DFT results

DFT-r2SCAN gives cubic Pb3HgVP4 [P-43m] (at p = 8 GPa) (remark: doubtful) a N(E) within ~0.2 eV of E_F of 0.444 states/eV per atom. In the lab, unstrained Cs2MnS2 (Ibam) shows a volume of 33.54 Å³/atom (diffraction). DFT-PBEsol gives orthorhombic Cs2MnS2 [Ibam] (+1.5% axial strain in the [001] direction) a volume of 32 Å^3/atom. PET-MAD-S 1.6 (machine-learned potential) predicts that RhPtAl2 [P4/mmm] (-1.5% biaxial strain in the (001) plane) has a volume of 14 Å^3/atom. SevenNet-0 (machine-learned potential) predicts that tetragonal NiCo2TiAl2 [P-4m2] has a lowest ω_opt(Γ) (< 0 if imaginary) of 47.55 1/cm. rev-vdW-DF2 gives orthorhombic Mo3ReS8 [Pmm2] (-2% equibiaxial strain in (010)) a volume of 17 Å^3/atom. DFT-PBEsol predicts that hexagonal ordered W0.4Mo0.6N [P-6m2] (+1.6% (0001) biaxial strain, out-of-plane dimension fixed) has an average distance from each atom to its closest neighbor of 2.176 Å, a shortest N–neighbor distance in the first coordination shell of 2.159 Å and a longest N bond length in the first coordination shell of 2.241 Å. In the lab, SnS (orthorhombic alpha, Pnma) shows a smallest direct gap of 1.5 eV. rev-vdW-DF2 gives TlI-type stannous sulfide a theoretical minimum direct band gap of 0.645 eV. HSE06@PBE predicts that monoclinic ordered Si0.5Ge2.5N4 [Pm] (-0.75% axial strain in the [001] direction) has a theoretical E_g of 4.1 eV. r²SCAN+D3(BJ) predicts that LiInS2 [P3m1] has a lowest ω_opt(Γ) (< 0 if imaginary) of 58.63 1/cm. In experiments on BaMnO3 (P63/mmc), the ordered moment is 1.31 μB (for Mn, 1.7 K, neutron powder diffraction). DFT-PBE gives hexagonal barium manganese trioxide [P6_3mc] a largest single-site spin moment (m_max) of 2.813 μ_B. DFT-r2SCAN gives tetragonal Sr2HfMnO6 [P4/mmm] (P4/mmm before relaxation) (remark: not the ground state; doubtful: it includes the strain energy of another functional's geometry) a heat of formation of -3.1 eV atom⁻¹. r²SCAN+rVV10 gives La2Mn2O7 [Fd-3m] a total magnetic moment per atom of 0.5 Bohr magnetons per atom. DFT-PBEsol gives orthorhombic Ti3N2O3 [Cmc2_1] a theoretical E_g of 1.7 eV. DFT-PBEsol gives tetragonal TaNi3 [I4/mmm] (using the TaPd3 cell parameters) a N(E) within ~0.2 eV of E_F of 0.487 states/eV per atom, a ⟨v_F⟩ of 3.667 10⁵ m/s, a largest single-site spin moment (m_max) of 0.000 μ_B, an orientationally averaged unscreened plasma frequency of 3.677 eV, an unscreened plasma energy in the basal plane of 3.864 eV and an intraband plasma energy for polarisation parallel to the c axis of 3.271 eV. PET-OMat-S+D3(BJ) (machine-learned potential) gives cubic caesium lead fluoride [Pm-3m] a lowest ω_opt(Γ) (< 0 if imaginary) of 22.73 1/cm. DFT-PBE gives orthorhombic Ba2Ta2O7 [Imma] (+0.75% equibiaxial strain in (010)) a volume of 15 Å^3/atom. DFT-PBE predicts that Co5Cu3 [P-6m2] (-1.2% biaxial strain in the (0001) plane) has a theoretical E_g of 0.0 eV. optB88-vdW predicts that 1T-hafnium(IV) selenide has a lowest ω_opt(Γ) (< 0 if imaginary) of 95.24 1/cm. rSCAN predicts that orthorhombic ordered InTe0.5S0.5 [Fmmm] has a heat of formation of -0.4 eV atom⁻¹. BLYP gives tetragonal ordered CoGe0.5Si0.5 [P4/mmm] (at p = 8 GPa) a N(E) within ~0.2 eV of E_F of 0.578 states/eV per atom, a ⟨v_F⟩ of 3.555 10⁵ m/s, a spin polarization around the Fermi energy of -7.36 % and a largest single-site spin moment (m_max) of 0.435 μ_B. HSEsol gives Ga2InN3 [P-3m1] a theoretical E_g of 1.3 eV. GFN1-xTB (tight binding) gives orthorhombic ordered AlP0.25As0.5Sb0.25 [Amm2] a lowest ω_opt(Γ) (< 0 if imaginary) of -42.70 1/cm. DFT-PBEsol gives orthorhombic Al3NP2 [C222] a unit cell dimension a of 5.093 Å, a lattice parameter b of 15.17 Å, a unit-cell edge length c of 5.108 Å, a mass density of 2.641 g/cm^3, an average distance from each atom to its closest neighbor of 2.094 Å and a shortest P–neighbor distance in the first coordination shell of 2.300 Å. In experiments on unstrained AlSb (F-43m), the band gap is 1.62 eV (300 K). GW (G0W0@PBE) gives cubic aluminium antimonide (+3% (111) biaxial strain, out-of-plane dimension fixed) a theoretical E_g of 1.3 eV. RPBE gives ZrSiO4 [I-4m2] a theoretical minimum direct band gap of 3.516 eV. MACE-MPA-0+D3(BJ) (machine-learned potential) predicts that Ba2ZrTiO6 [Fm-3m] has a volume of 14 Å^3/atom. DFT-PBEsol predicts that rhombohedral sodium bismuth disulfide [R-3m] (at p = 4.5 GPa) has a bulk modulus K of 64 GPa. PW91 gives tetragonal Ir5Sn7 [I4mm] (remark: doubtful) a N(E) within ~0.4 eV of E_F of 0.374 states/eV per atom. AM05 predicts that monoclinic HfWN [Cm] ([100], [001] shear strain component = +3.38%) has a N(E) within ~0.2 eV of E_F of 0.341 states/eV per atom. r²SCAN+D3(BJ)-ATM gives trigonal NbV2O6 [P-3m1] (remark: doubtful: it includes the strain energy of another functional's geometry) a heat of formation of -2.5 eV atom⁻¹. DFT-PBE gives tetragonal ScHgInC2 [P-4m2] a volume of 18 Å^3/atom. PET-OMat-S (machine-learned potential) gives trigonal ordered Hg0.5Zn0.5Se0.5Te0.5 [P3m1] (remark: without LO-TO splitting) a highest phonon wavenumber at q = 0 (without LO–TO splitting) of 192 1/cm.